Formula  Space group  Case  Functional  Remark  Result  experiment
orthorhombic Ni3Cr4V8Si  Cmmm, orthorhombic  -  DFT-r2SCAN  -  maximum local magnetic moment 2.14 μB; saturation magnetisation μ_0M_s 0.00 T; absolute spin polarisation at the Fermi level 0.00 %; magnetic energy difference ΔE = E_other − EFM (lowest-energy other order) -217 meV per magnetic atom  -
tetragonal Cd2TeSe  I-42d, tetragonal  -  r2SCAN+rVV10  -  density 5.71 g/cm^3; ΔE vs. competing phases 7 meV/atom; atomization energy per atom 2.58 eV atom⁻¹  -
trigonal Ni2FeYGe2  P-3m1, trigonal  -  DFT-r2SCAN  -  density 7.30 g/cm^3; atomization energy per atom 4.85 eV atom⁻¹; density of states at the Fermi energy 0.471 per eV per atom  -
monoclinic CaSrSi2F12  P2, monoclinic  -  G0W0 with the Bethe-Salpeter equation (from r2SCAN)  -  calculated optical band gap (G0W0-BSE) 11.43 eV; energy of the lowest-lying direct excitonic state at the G₀W₀+BSE level 11.43 eV; calculated exciton binding energy included in the optical gap 1.28 eV  -
Mn4AlSnGe  P1  -  DFT-r2SCAN  the magnetic order is undecided  magnetic moment per atom 1.73 Bohr magnetons per atom  -
YMnInO5  Cm  -  r2SCAN+U  -  formation energy per atom -2.49 eV atom⁻¹  -
Al2IrO6  P321  -  DFT-r2SCAN  -  maximum local magnetic moment 1.04 μB; saturation magnetisation μ_0M_s 0.00 T; magnetic energy difference ΔE = E_other − EFM (lowest-energy other order) -84.3 meV per magnetic atom  -
rhombohedral TiAlCo3O8  R-3m, rhombohedral  -  DFT-HSE06  -  Young's modulus calculated with HSE06 294 GPa; modulus of rigidity from HSE06 119 GPa; B (HSE06) 187 GPa; specific modulus of elasticity 56.6 GPa cm³/g  -
cubic Cu3SF  P213, cubic  -  r2SCAN+rVV10  -  mean atomic volume 14.0 A^3/atom  -
triclinic ZrScYO5  P-1, triclinic  -  DFT-r2SCAN  -  formation energy per atom -3.79 eV atom⁻¹  -
cubic Ru8Ni8Sc6Si7 (210)  Fm-3m, cubic  spin-restricted  DFT-r2SCAN  -  surface formation energy 2.25 J/m²  -
K2Si2O5·10H2O  C2  -  r2SCAN+rVV10  -  mean atomic volume 8.2 A^3/atom  -
tetragonal Mn2AsTe  I4/mmm, tetragonal  -  DFT-r2SCAN  -  mean atomic volume 27.0 A^3/atom  -
trigonal SnYbPbTe3  P3m1, trigonal  -  r2SCAN+rVV10  -  density 7.51 g/cm^3; atomization energy per atom 3.56 eV atom⁻¹  -
cubic HfMgF6  Fm-3m, cubic  -  DFT-r2SCAN  -  shear modulus 41 GPa; E-modulus 105 GPa  -
trigonal PdMg2F6  P-31m, trigonal  -  DFT-HSE06  -  calculated band gap Eg 4.50 eV  -
tetragonal AlGaCu2S4  I-4, tetragonal  -  DFT-r2SCAN  -  mean atomic volume 18.5 A^3/atom  -
triclinic MoCaSrTe4  P-1, triclinic  -  DFT-r2SCAN  the magnetic order is undecided  maximum local magnetic moment 1.01 μB; saturation magnetisation μ_0M_s 0.02 T; absolute spin polarisation at the Fermi level 1 %; magnetic energy difference ΔE = E_other − EFM (lowest-energy other order) 0.0 meV per magnetic atom  -
tetragonal Ta4Ge  I-4, tetragonal  -  DFT-r2SCAN  -  magnetic moment per atom 0.00 Bohr magnetons per atom  -
Be2SiON2  P63mc  -  DFT-r2SCAN  -  density 3.09 g/cm^3; ΔE vs. competing phases 32 meV/atom; atomization energy per atom 6.01 eV atom⁻¹  -
tetragonal Zn2AuRh3Y2 (112)  P4/mmm, tetragonal  -  r2SCAN+rVV10  -  work function 3.34 eV  -
orthorhombic Nb8Ge  Fmmm, orthorhombic  -  r2SCAN+DMFT at 600 K with a fixed double counting  -  magnetic-ion share of the DMFT DOS at the gap edge where that share is smaller (0 if gapless or if a wide band sets the gap) 0.00 %  -
monoclinic CoSr2Se4  Pc, monoclinic  -  DFT-r2SCAN  -  density 5.12 g/cm^3; ΔE vs. competing phases 67 meV/atom; atomization energy per atom 4.07 eV atom⁻¹; density of states at the Fermi energy 0.10 per eV per atom  -
In6B  Cm  -  DFT-r2SCAN  -  density 6.43 g/cm^3; atomization energy per atom 2.90 eV atom⁻¹; density of states at the Fermi energy 0.17 per eV per atom  -
monoclinic IrN2O7  P21, monoclinic  -  r2SCAN+rVV10  the magnetic order is undecided  maximum local magnetic moment 0.13 μB; saturation magnetisation μ_0M_s 0.01 T; absolute spin polarisation at the Fermi level 24 %  -
tetragonal GaMnLa  P4/nmm, tetragonal  -  DFT-r2SCAN  -  formation energy per atom -0.47 eV atom⁻¹  -
monoclinic Ag2Ti3Ge3  C2/m, monoclinic  spin-restricted  DFT-r2SCAN  -  density 7.28 g/cm^3; atomization energy per atom 4.34 eV atom⁻¹; density of states at the Fermi energy 0.465 per eV per atom  -
tetragonal Al4Fe4Ge  P4/m, tetragonal  -  DFT-r2SCAN  -  maximum local magnetic moment 2.16 μB; saturation magnetisation μ_0M_s 0.00 T; absolute spin polarisation at the Fermi level 0.00 %; magnetic energy difference ΔE = E_other − EFM (lowest-energy other order) -89 meV per magnetic atom  -
rhombohedral Co4Sc2H  R3m, rhombohedral  -  DFT-r2SCAN  -  formation energy per atom -0.23 eV atom⁻¹  -
monoclinic GeAs  C2/m, monoclinic  -  DFT-HSE06  -  calculated smallest valence-to-conduction band separation at the same k-point 0.95 eV  band gap 0.8 eV (monoclinic layered, single crystal, 77 K, scanning tunnelling spectroscopy)
monoclinic Sn3PtO5  Pm, monoclinic  -  r2SCAN+rVV10  -  magnetic moment per atom 0.00 Bohr magnetons per atom  -
monoclinic Al2FeSi2  C2/m, monoclinic  -  DFT-r2SCAN  -  shear modulus 64 GPa; E-modulus 163 GPa  -